{"formula": "Cs2PuBr5Cl", "sg": "Cm, no. 8", "xc": "r²SCAN+U", "V/N [Å^3/atom]": 38.1}
{"formula": "MnGeOSe", "sg": "P4/nmm", "xc": "r²SCAN+rVV10", "V/N [Å^3/atom]": 21.1}
{"formula": "Hf2TiC3", "sg": "Pnma, no. 62", "xc": "r2SCAN meta-GGA", "V/N [Å^3/atom]": 11.8}
{"formula": "YMnAlS4", "sg": "Imma", "xc": "r2SCAN meta-GGA", "V/N [Å^3/atom]": 21.4}
{"formula": "Ni2RhIr3", "sg": "C2/c, no. 15", "xc": "r2SCAN meta-GGA", "V/N [Å^3/atom]": 13.0}
{"formula": "C6H3KN2O4", "sg": "Cc", "xc": "r²SCAN+rVV10", "V/N [Å^3/atom]": 11.1, "observed": "volume = 11.72 Å³/atom (293 K, diffraction)"}
{"formula": "ScPt7", "sg": "Fm-3m", "xc": "r2SCAN meta-GGA", "V/N [Å^3/atom]": 15.6}
{"formula": "CaRhPtGa2", "sg": "P4/nmm", "xc": "r2SCAN meta-GGA", "V/N [Å^3/atom]": 18.4}